Computed values

Calculations on CuAu-ordered Ga2SbAs (P-4m2) with DFT (PBEsol) (remark: without LO-TO splitting) yield a highest phonon wavenumber at q = 0 (without LO–TO splitting) of 243 cm⁻¹. With DFT (PBEsol), we obtain for GaN (remark: without LO-TO splitting) a highest phonon wavenumber at q = 0 (without LO–TO splitting) of 679 cm⁻¹. Experimentally, it has a highest zone-centre phonon of 692 cm⁻¹ (300 K, inelastic x-ray scattering). With DFT (PBE), we obtain for CsCl-type RuTi (remark: without LO-TO splitting) a highest phonon wavenumber at q = 0 (without LO–TO splitting) of 218 cm⁻¹. Calculations on InN (biaxially strained by +1% in the (0001) plane) with DFT (PBEsol) (remark: without LO-TO splitting) yield a highest phonon wavenumber at q = 0 (without LO–TO splitting) of 552 cm⁻¹. Experimentally, InN (F-43m) has a highest zone-centre phonon of 457 cm⁻¹ (film, Raman scattering). Calculations on TlKAs2F12 (P-1) with PET-MAD-S 1.6 (machine-learned potential) (remark: without LO-TO splitting) yield a highest phonon wavenumber at q = 0 (without LO–TO splitting) of 726 cm⁻¹. Calculations on Al2InAs3 (P3m1, no. 156) (uniaxially strained by +0.8% along [0001]) with DFT (PBEsol) (remark: without LO-TO splitting) yield a highest phonon wavenumber at q = 0 (without LO–TO splitting) of 360 cm⁻¹. Calculations on LaRu3Si2 (P6/mmm) (+3% uniaxial strain along [0001]) with MACE-MPA-0 (machine-learned potential) (remark: without LO-TO splitting) yield a highest phonon wavenumber at q = 0 (without LO–TO splitting) of 363 cm⁻¹. With r2SCAN meta-GGA, we obtain for SnSi5 (P3m1, no. 156) (biaxially strained by +2.4% in the (0001) plane) (remark: without LO-TO splitting) a highest phonon wavenumber at q = 0 (without LO–TO splitting) of 488 cm⁻¹. Calculations on NiPtSi (F-43m, no. 216) (at a pressure of 5 GPa) with MACE-MPA-0 (machine-learned potential) (remark: without LO-TO splitting) yield a highest phonon wavenumber at q = 0 (without LO–TO splitting) of 263 cm⁻¹. With DFT-LDA, we obtain for hexagonal MoP (biaxially strained by -1.6% in the (0001) plane) (remark: without LO-TO splitting) a highest phonon wavenumber at q = 0 (without LO–TO splitting) of 433 cm⁻¹. In experiments on unstrained MoP (P-6m2), the highest zone-centre phonon is 409 cm⁻¹ (single crystal, Raman at room temperature). Calculations on tetragonal rutile SnO2 (biaxially strained by -1.2% in the (110) plane) with rigid-ion Morse (force field) (remark: without LO-TO splitting) yield a highest phonon wavenumber at q = 0 (without LO–TO splitting) of 882 cm⁻¹. Measurements on unstrained SnO2 (rutile, P42/mnm) find a highest zone-centre phonon of 779.2 cm⁻¹ (powder, Raman). With SevenNet-0 (machine-learned potential), we obtain for Al2Lu5LaO12 (Cm, no. 8) (remark: without LO-TO splitting) a highest phonon wavenumber at q = 0 (without LO–TO splitting) of 730 cm⁻¹. Calculations on BiLi2SbO6 (R3, no. 146) with MACE-MPA-0 (machine-learned potential) (remark: without LO-TO splitting) yield a highest phonon wavenumber at q = 0 (without LO–TO splitting) of 579 cm⁻¹. With MACE-MPA-0 (machine-learned potential), we obtain for Sn2Al2O7 (C2/m, no. 12) (remark: without LO-TO splitting) a highest phonon wavenumber at q = 0 (without LO–TO splitting) of 892 cm⁻¹. With GFN1-xTB (tight binding), we obtain for GeSi5 (P3m1, no. 156) (at a pressure of 2 GPa) (remark: without LO-TO splitting) a highest phonon wavenumber at q = 0 (without LO–TO splitting) of 464 cm⁻¹. With SevenNet-0 (machine-learned potential), we obtain for GeSi3 (R3m, no. 160) (remark: without LO-TO splitting) a highest phonon wavenumber at q = 0 (without LO–TO splitting) of 394 cm⁻¹. When Si0.75Ge0.25 (diamond-type random alloy, Fd-3m) is measured, the highest zone-centre phonon is 502 cm⁻¹ (film, 300 K, Raman scattering). With PET-OMat-S (machine-learned potential), we obtain for Ag2Ir3Ru5 (Cmmm, no. 65) (remark: without LO-TO splitting) a highest phonon wavenumber at q = 0 (without LO–TO splitting) of 216 cm⁻¹. With PET-OMat-S (machine-learned potential), we obtain for GeHfCSn (P3m1, no. 156) (remark: without LO-TO splitting) a highest phonon wavenumber at q = 0 (without LO–TO splitting) of 617 cm⁻¹. Calculations on LuSi2NbO8 (I-4m2, no. 119) with DFT (PBEsol) (remark: without LO-TO splitting) yield a highest phonon wavenumber at q = 0 (without LO–TO splitting) of 1052 cm⁻¹. With DFT-LDA, we obtain for ZnCdS2 (P-4m2, no. 115) (remark: without LO-TO splitting) a highest phonon wavenumber at q = 0 (without LO–TO splitting) of 317 cm⁻¹. Calculations on MoSSe (P3m1, no. 156) with rVV10 (remark: without LO-TO splitting) yield a highest phonon wavenumber at q = 0 (without LO–TO splitting) of 359 cm⁻¹. In the lab, MoSSe (Janus 2H-type monolayer, P3m1) shows a highest zone-centre phonon of 441 cm⁻¹ (monolayer, 298 K, Raman). Calculations on AlBaSiH (P3m1, no. 156) (biaxially strained by +1% in the (0001) plane) with DFT (PBE) (remark: without LO-TO splitting) yield a highest phonon wavenumber at q = 0 (without LO–TO splitting) of 1245 cm⁻¹. Calculations on Ag5Ba (P6/mmm, no. 191) (cell parameters taken from BaSn5) with DFT (PBE) (remark: without LO-TO splitting) yield a highest phonon wavenumber at q = 0 (without LO–TO splitting) of 120 cm⁻¹. With DFT (PBE), we obtain for Zr2LaKO6 (Pmm2, no. 25) (cell parameters taken from KLaTi2O6) (remark: without LO-TO splitting) a highest phonon wavenumber at q = 0 (without LO–TO splitting) of 935 cm⁻¹. With SevenNet-l3i5 (machine-learned potential), we obtain for MoRuCN (P3m1, no. 156) (remark: without LO-TO splitting) a highest phonon wavenumber at q = 0 (without LO–TO splitting) of 724 cm⁻¹. Calculations on Al2TeS (Fmmm, no. 69) with PET-MAD-S 1.6 (machine-learned potential) (remark: without LO-TO splitting) yield a highest phonon wavenumber at q = 0 (without LO–TO splitting) of 464 cm⁻¹. With SevenNet-0 (machine-learned potential), we obtain for Hg2SeTe (P3m1, no. 156) (remark: without LO-TO splitting) a highest phonon wavenumber at q = 0 (without LO–TO splitting) of 144 cm⁻¹. With PET-OMat-S (machine-learned potential), we obtain for Co3RuN (C2, no. 5) (remark: without LO-TO splitting) a highest phonon wavenumber at q = 0 (without LO–TO splitting) of 692 cm⁻¹. Calculations on TiN (biaxially strained by +0.75% in the (001) plane) with DFT (PBEsol) (remark: without LO-TO splitting) yield a highest phonon wavenumber at q = 0 (without LO–TO splitting) of 544 cm⁻¹. With SevenNet-l3i5 (machine-learned potential), we obtain for BiAuSr (P63/mmc, no. 194) (remark: without LO-TO splitting) a highest phonon wavenumber at q = 0 (without LO–TO splitting) of 90 cm⁻¹. With PET-OMat-S (machine-learned potential), we obtain for AlGa3InAs5 (R3m, no. 160) (remark: without LO-TO splitting) a highest phonon wavenumber at q = 0 (without LO–TO splitting) of 352 cm⁻¹. With r²SCAN+D4, we obtain for Tl2Te5 (I4/m, no. 87) (remark: without LO-TO splitting) a highest phonon wavenumber at q = 0 (without LO–TO splitting) of 157 cm⁻¹.